compound  space group  measured  theory  calculated band gap [eV]
r-BS  R-3m  band gap 3.1 eV (rhombohedral layered r-BS, powder, 300 K, UV-visible absorption spectroscopy)  HSE06  2.96